Simulation summary

| Formula | Symmetry | System | measured | Theory | Remark | Result |
|---|---|---|---|---|---|---|
| BiSbTe<sub>3</sub> | R3m | two-dimensional crystal, 3L | - | HSE06@PBE | - | calculated band gap 0.6 eV |
| GeSSe | - | two-dimensional crystal | - | optB86b-vdW | - | calculated energy gap between occupied and unoccupied states 0.085 eV |
| Mg3Zn2O5 | I4/mmm | (110) surface, 4.3 Å film | - | MACE-MPA-0 (machine-learned potential) | - | surface energy γ 0.7 J m-2 |
| ordered Al0.5In0.5GaO3 | No. 146 | neutral interstitial O, 40-atom host supercell, chemical potentials taken from the elemental phases | - | r²SCAN+D3(BJ)-ATM | - | formation enthalpy 2.5 eV |
| (010)-oriented Al<sub>2</sub>GeSiO<sub>7</sub> surface | Cm | thickness t = 7.8 Å | - | SevenNet-0+D3(BJ) (machine-learned potential) | - | surface energy γ 1.8 J m-2 |
| GeSi3 | Fmm2 | (100) surface, 9.7 Å film, hydrogen-capped | - | DFT-LDA | - | CBM depth below vacuum 3.5 eV |
| InAl2GaAs3Sb | Cm | - | - | SevenNet-l3i5+D3(BJ) (machine-learned potential) | - | bulk modulus K 60 GPa |
| HfSnSe2Te2 | Pm | sheet, 2 layers | - | DFT-LDA | - | electronic density of states near the Fermi level (within about 0.2 eV) 0.216 states/eV per atom |
| palladium arsenide PdAs<sub>2</sub> | Pa-3 | - | - | DFT (PBE) | - | enthalpy of formation -0.3 eV/atom |
| (001)-oriented BaCO<sub>3</sub> surface | Pnma | thickness t = 13.3 Å | - | PBE+D3(BJ) | - | ionisation energy 4.0 eV |
| ordered Sc<sub>0.8</sub>In<sub>0.2</sub>N | R-3m | neutral fluorine interstitial (F<sub>i</sub>), 30-atom cell, μ<sub>i</sub> = μ<sub>i</sub>(pure element) | - | SevenNet-l3i5 (machine-learned potential) | - | formation enthalpy -0.3 eV |
| Li3LaCSe | P3m1 | - | - | HSE06@PBE | - | calculated band gap 2.6 eV |
| Tl<sub>2</sub>VCS | P-6m2 | - | - | SevenNet-l3i5 (machine-learned potential) | - | minimum optical phonon frequency ω<sub>min</sub> at the Γ point (imaginary modes negative) 39.47 1/cm |
| Pb<sub>3</sub>SSe<sub>2</sub> | Immm | - | - | DFT (PBE) | - | atomic volume 29 A^3/atom |
| Cu5AuSn2 | Amm2 | - | - | r²SCAN+SOC | doubtful: it includes the strain energy of another functional's geometry | enthalpy of formation 0.0 eV/atom |
| (100)-oriented PdNiGeSi surface | Pmn2<sub>1</sub> | thickness t = 3.4 Å | - | DFT-LDA | - | E<sub>vac</sub> − E<sub>F</sub> 4.8 eV |
| (001)-oriented BiPO<sub>4</sub> surface | Cmcm | thickness t = 3.6 Å | - | HSE06@PBE | - | ionisation energy 8.1 eV |
| hafnium selenide HfSe<sub>2</sub> | - | phosphorus dopant on a selenium site (PSe) in a sheet, -0.8% in-plane biaxial strain, 4.17% P doping | - | DFT (PBEsol) | - | geometric thickness (center to center of the outermost atoms) 3.199 Å; mean dopant-site bond length (CN = 3) 2.510 Å; relative variation of the area per atom 0.000 % |
| L12 NbZn<sub>3</sub> | - | neutral zinc monovacancy (VZn), 32-atom host supercell | - | optB88-vdW | - | electronic density of states near the Fermi level (within about 0.4 eV) 0.453 states/eV per atom |
| lanthanum hydride La<sub>2</sub>H<sub>5</sub> | I4<sub>1</sub>/amd | - | - | MS2 | - | electronic density of states near the Fermi level (within about 0.4 eV) 0.169 states/eV per atom |
| platinum palladium silicide PtPdSi<sub>2</sub> | Pmn2<sub>1</sub> | (100) surface, thickness t = 3.5 Å | - | DFT (PBEsol) | doubtful | electronic density of states near the Fermi level (within about 0.4 eV) 0.556 states/eV per atom |
| (10-10)-oriented ordered In<sub>0.5</sub>Al<sub>0.5</sub>As surface | P-3m1 | thickness t = 6.7 Å | - | DFT-LDA | doubtful | electronic density of states near the Fermi level (within about 0.2 eV) 0.435 states/eV per atom |
| Ag | - | - | bulk modulus = 101.2 GPa (single crystal, from literature single-crystal elastic constants) | DFT (PBE) | - | bulk modulus K 91 GPa |
| cuprite (Cu<sub>2</sub>O) | - | - | band gap = 2.17 eV (cuprite) | HSEsol | - | calculated band gap 2.1 eV |